FeIr2Rh2 (Cm) was studied in PET-OMat-S (machine-learned potential) (remark: not the ground state), where its formation energy equals -0.05 eV/atom. Ga$_4$TeSe$_3$ (#6) was studied in r2SCAN+D3(BJ), where its hole mass (harmonic mean over directions) equals 0.297 m_e, its shear modulus (Hill average) equals 18.31 GPa, its Young's modulus (Hill average) equals 45.58 GPa, its highest zone-centre vibration of the computed cell equals 309.9 cm⁻¹, its energy of mixing from GaSe and GaTe in the R3m structure equals 16.14 meV/atom and its Poisson's ratio (Hill average) equals 0.245. Within LDA, Cu$_2$CrS$_4$ (#111) is found to have a lowest optical phonon at the zone centre (negative if imaginary) of 98.75 cm⁻¹. Within HSE03, SnPbSi6 (P-42m) (on the lattice of SnGeSi6) is found to have a calculated band gap of 0.00 eV. Ti$_2$HfC (#194) (lattice parameters set to Ti$_2$AlC values) was studied in PBEsol, where its density of states within about 0.2 eV of the Fermi level equals 0.579 states/eV per atom. Pb$_3$Sn$_2$S$_3$Se$_2$ (#160) was studied in HSE06, where its volume equals 26.8 Å³/atom. Within r2SCAN, Cs$_2$TeCl$_4$I$_2$ (#139) (at 4.5 GPa) is found to have a volume of 30.9 Å³/atom. Within PBEsol, VWN2 (P-62m) is found to have a bulk modulus of 388 GPa. Within PBEsol, cupric oxide (CuO) (#131) (under biaxial strain of +3% in the (100) plane) is found to have a volume of 11.0 Å³/atom. When unstrained CuO (C2/c) is measured, the volume is 9.85 Å³/atom (diffraction). Within GFN1-xTB (tight binding), In$_3$GaN$_4$ (#121) (under biaxial strain of +3% in the (001) plane) is found to have a volume of 16.5 Å³/atom. C$_4$F$_{12}$P$_2$ (#2) was studied in r2SCAN+D3(BJ) (remark: doubtful), where its mean electron effective mass equals 3.89 m_e. aluminum diboride (AlB$_2$) (#191) was studied in PET-OMat-S (machine-learned potential) (remark: without LO-TO splitting), where its highest zone-center phonon frequency equals 960 cm-1. Experiment gives it a highest zone-centre phonon of 980 cm⁻¹ (hexagonal AlB2-type, Raman scattering).